Q: What does DD-RSH-CAM give for Ga substituting for Si (site 2 of 2) in alpha-SrSiO3 [C2/c] (1 in 6)?
A: The calculated largest E_g near the Fermi energy is 4.315 eV, the calculated occupied-unoccupied gap is 3.747 eV, the net μ_spin per cell is 1 μ_B and the largest atomic spin magnetic moment is 0.792 μ_B.

Q: What does r2SCAN give for Zn_Al (site 6 of 6) in GaAl6P2As5 [R3m] (on 1 of 18 sublattice sites)?
A: The calculated largest E_g near the Fermi energy is 1.455 eV and the calculated occupied-unoccupied gap is 0.000 eV.

Q: What does r²SCAN+rVV10 give for W_In in indium disilicate [Fd-3m] (on 1 of 8 sublattice sites) (remark: doubtful: the moment doesn't fit the electron count, so bands are partly filled on this k-mesh)?
A: The calculated largest E_g near the Fermi energy is 2.072 eV and the calculated occupied-unoccupied gap is 0.000 eV.

Task: estimate the HSE06 result for neutral V_Sb in In4PAsSb2 [I-42m] (supercell of 32 atoms) (remark: doubtful: the moment doesn't fit the electron count, so bands are partly filled on this k-mesh).
Answer: calculated largest E_g near the Fermi energy 0.268 eV, calculated occupied-unoccupied gap 0.000 eV, net μ_spin per cell 0.750 μ_B and largest atomic spin magnetic moment 0.046 μ_B

Task: estimate the PBEsol result for neutral H_i in lithium hexafluorostannate [P4_2/mnm] (supercell of 36 atoms).
Answer: calculated largest E_g near the Fermi energy 3.937 eV and calculated occupied-unoccupied gap 0.000 eV

Task: estimate the rev-vdW-DF2 result for GST124 [R3m].
Answer: calculated largest E_g near the Fermi energy 0.246 eV and calculated occupied-unoccupied gap 0.246 eV

Q: What does AM05 give for neutral O_i in K3NiO2 [P4_2/mnm] (supercell of 24 atoms) (remark: doubtful)?
A: The calculated largest E_g near the Fermi energy is 0.421 eV.

Task: estimate the DD-PBE0 result for neutral V_Al (site 6 of 6) in InAl6Sb7 [R3m] (supercell of 42 atoms) (remark: doubtful).
Answer: calculated largest E_g near the Fermi energy 0.497 eV, net μ_spin per cell 0.498 μ_B and largest atomic spin magnetic moment 0.067 μ_B

Q: What does HSE06 give for Ba_Mg (6-fold site) in Mg3Nb6O11 [P-3m1] (on 1 of 6 sublattice sites)?
A: The calculated largest E_g near the Fermi energy is 1.527 eV and the calculated occupied-unoccupied gap is 1.527 eV.

Q: What does PBEsol0 give for MgTa2O6 [P42/mnm]?
A: The calculated largest E_g near the Fermi energy is 5.119 eV and the calculated occupied-unoccupied gap is 5.119 eV.
Experimentally, it has a band gap of 4.28 eV (absorption edge in optical transmission).

Q: What does r2SCAN give for Ga2AlP3 [P3m1]?
A: The calculated largest E_g near the Fermi energy is 1.781 eV and the calculated occupied-unoccupied gap is 1.781 eV.

Task: estimate the PBEsol result for Al substituting for Zn (next to 4 Te) in Cd2Zn2STe3 [Pm] (1 in 8).
Answer: calculated largest E_g near the Fermi energy 0.799 eV and calculated occupied-unoccupied gap 0.000 eV

Q: What does DD-r²SCANH give for neutral V_O (next to 1 Te) in Ba2La2NiTe2O12 [R-3] (supercell of 38 atoms)?
A: The calculated largest E_g near the Fermi energy is 3.646 eV, the calculated occupied-unoccupied gap is 3.646 eV, the net μ_spin per cell is 4 μ_B and the largest atomic spin magnetic moment is 1.780 μ_B.

Q: What does DD-r²SCANH give for Se_Br (6-fold site) in CsLi2BaBr5 [P4/mmm] (on 1 of 20 sublattice sites) (remark: doubtful)?
A: The calculated largest E_g near the Fermi energy is 3.354 eV.

Q: What does r2SCAN give for In4Ga2P3As3 [P-4m2]?
A: The calculated largest E_g near the Fermi energy is 0.688 eV and the calculated occupied-unoccupied gap is 0.688 eV.

Task: estimate the HSE06 result for Gd_Ca in cubic calcium metasilicate perovskite (on 1 of 8 sublattice sites).
Answer: calculated largest E_g near the Fermi energy 5.378 eV and calculated occupied-unoccupied gap 0.000 eV

Q: What does SCAN give for neutral Si_Sn in SnGeSi12 [R3m] (supercell of 56 atoms)?
A: The calculated largest E_g near the Fermi energy is 0.353 eV and the calculated occupied-unoccupied gap is 0.353 eV.

Q: What does HSE06 give for InGa3N4 [Pmm2]?
A: The calculated largest E_g near the Fermi energy is 2.069 eV and the calculated occupied-unoccupied gap is 2.069 eV.
In experiments on In0.25Ga0.75N (alloy, wurtzite, P63mc), the band gap is 2.71 eV (film, spectroscopic ellipsometry).

Q: What does HSE06 give for LiF2H [P6_3/mmc]?
A: The calculated largest E_g near the Fermi energy is 10.73 eV and the calculated occupied-unoccupied gap is 10.73 eV.

Q: What does DD-RSH-CAM+SOC give for Se substituting for O in scheelite-type BaWO4 [I41/a] (3.12% Se)?
A: The calculated largest E_g near the Fermi energy is 5.731 eV and the calculated occupied-unoccupied gap is 5.731 eV.

Task: estimate the HSE06 result for Al7P3As3Sb [Imm2].
Answer: calculated largest E_g near the Fermi energy 1.477 eV and calculated occupied-unoccupied gap 1.477 eV

Task: estimate the HSE06 result for S_O (site 7 of 9) in Y2Sc4O9 [Cm] (5.56% S doping).
Answer: calculated largest E_g near the Fermi energy 4.611 eV and calculated occupied-unoccupied gap 4.611 eV

Q: What does r²SCAN+D4 give for BaAgSF [P4/nmm]?
A: The calculated largest E_g near the Fermi energy is 1.936 eV and the calculated occupied-unoccupied gap is 1.936 eV.

Task: estimate the HSE06 result for Gd substituting for Zr in ZrGeO4 [I41/a] (1 in 4).
Answer: calculated largest E_g near the Fermi energy 5.212 eV, calculated occupied-unoccupied gap 0.000 eV, net μ_spin per cell 6 μ_B and largest atomic spin magnetic moment 6.840 μ_B

Task: estimate the PBEsol+D3(BJ) result for neutral V_Li (site 1 of 2) in Cs2Li3GaO4 [Ibam] (supercell of 40 atoms).
Answer: calculated largest E_g near the Fermi energy 3.783 eV and calculated occupied-unoccupied gap 0.000 eV

Q: What does HSE06 give for Cd2Zn2S3Se [Fmm2]?
A: The calculated largest E_g near the Fermi energy is 2.304 eV and the calculated occupied-unoccupied gap is 2.304 eV.

Task: estimate the r2SCAN result for Se_Cl in matlockite-type calcium hydride chloride (on 1 of 16 sublattice sites).
Answer: calculated largest E_g near the Fermi energy 3.037 eV and calculated occupied-unoccupied gap 0.893 eV

Q: What does DD-RSH-CAM give for CNAS (Ca3Al3Si2NbO14)?
A: The calculated largest E_g near the Fermi energy is 7.868 eV and the calculated occupied-unoccupied gap is 7.868 eV.

Q: What does r2SCAN give for Ga2Al4P3Sb3 [Pm]?
A: The calculated largest E_g near the Fermi energy is 0.474 eV and the calculated occupied-unoccupied gap is 0.474 eV.

Task: estimate the r²SCANh result for Co_Ru in Y3RuO7 [C222_1] (on 1 of 4 sublattice sites) (remark: not the ground state; doubtful).
Answer: calculated largest E_g near the Fermi energy 1.274 eV

Task: estimate the HSE06 result for a neutral O interstitial in ScNiNO [Pmmm] (32-atom cell).
Answer: calculated largest E_g near the Fermi energy 2.238 eV, calculated occupied-unoccupied gap 2.238 eV, net μ_spin per cell 0.000 μ_B and largest atomic spin magnetic moment 1.653 μ_B

Q: What does PBEsol0 give for Cd_Zn in Au2ZnAt4 [P-42m] (on 1 of 4 sublattice sites)?
A: The calculated largest E_g near the Fermi energy is 1.602 eV and the calculated occupied-unoccupied gap is 1.602 eV.